{"compound": "HgNa2O2", "space_group": "No. 139", "method": "r2SCAN+rVV10", "volume [Å3/atom]": 14.9, "expt.": "volume 15.49 Å³/atom (diffraction)"}
{"compound": "PdScSm", "space_group": "No. 189", "method": "r2SCAN", "volume [Å3/atom]": 23.7}
{"compound": "Ir2Rh2Os", "space_group": "No. 139", "method": "r2SCAN", "volume [Å3/atom]": 14.0}
{"compound": "CeLa", "space_group": "No. 129", "method": "PBE", "volume [Å3/atom]": 31.7}
{"compound": "anhydrous cadmium sulfate (CdSO4)", "space_group": "No. 180", "method": "r2SCAN", "volume [Å3/atom]": 14.1, "expt.": "CdSO4 (Pmn21): volume 12.12 Å³/atom (diffraction)"}
{"compound": "disodium disilicate (Na2Si2O5)", "space_group": "No. 14", "method": "r2SCAN", "volume [Å3/atom]": 12.9, "expt.": "volume 13.09 Å³/atom (diffraction)"}
{"compound": "CuLiSe", "space_group": "No. 129", "method": "r2SCAN", "volume [Å3/atom]": 16.6}
{"compound": "Pt2LuBa", "space_group": "No. 59", "method": "r2SCAN", "volume [Å3/atom]": 25.4}
{"compound": "CuMgO2", "space_group": "C2/m", "method": "r2SCAN", "volume [Å3/atom]": 9.8}
{"compound": "CdMgSiSe4", "space_group": "No. 82", "method": "r2SCAN+rVV10", "volume [Å3/atom]": 25.5}
{"compound": "Na3FeO4", "space_group": "Fmm2", "method": "r2SCAN+U", "volume [Å3/atom]": 12.5}
{"compound": "Al2Pt4Rh6Mg9", "space_group": "No. 139", "method": "r2SCAN", "volume [Å3/atom]": 14.9}
{"compound": "ordered K0.5Li1.5O", "space_group": "No. 164", "method": "r2SCAN+rVV10", "volume [Å3/atom]": 10.3}
{"compound": "MnBrCl", "space_group": "No. 12", "method": "r2SCAN+rVV10", "volume [Å3/atom]": 24.6}
{"compound": "K2ZnBr4", "space_group": "P21/m", "method": "r2SCAN", "volume [Å3/atom]": 33.9, "expt.": "volume 33.26 Å³/atom (291 K, diffraction)"}
{"compound": "Mg3Dy", "space_group": "No. 225", "method": "r2SCAN", "volume [Å3/atom]": 24.2, "expt.": "volume 24.27 Å³/atom (diffraction)"}
{"compound": "1T-TiTe2", "space_group": "P-3m1", "method": "rev-vdW-DF2", "volume [Å3/atom]": 26.5, "expt.": "volume 26.76 Å³/atom (diffraction)"}
{"compound": "PtAcP", "space_group": "No. 198", "method": "r2SCAN", "volume [Å3/atom]": 23.0}
{"compound": "YIr3B2", "space_group": "P6/mmm", "method": "r2SCAN+rVV10", "volume [Å3/atom]": 13.3, "expt.": "YIr3B2 (C2/m): volume 13.18 Å³/atom (diffraction)"}
{"compound": "BaZrF6", "space_group": "R-3", "method": "r2SCAN", "volume [Å3/atom]": 14.9, "expt.": "BaZrF6 (Cmme): volume 15.02 Å³/atom (293 K, diffraction)"}
{"compound": "cuprostibite (dicopper antimonide)", "method": "LDA", "volume [Å3/atom]": 15.3, "expt.": "volume 16.28 Å³/atom (diffraction)"}
{"compound": "SnMgI4", "space_group": "No. 12", "method": "vdW-DF-cx", "volume [Å3/atom]": 37.4}
{"compound": "ErNaCl4", "space_group": "No. 13", "method": "r2SCAN+rVV10", "volume [Å3/atom]": 26.1}
{"compound": "PtLi2Sb", "space_group": "No. 216", "method": "r2SCAN", "volume [Å3/atom]": 15.7}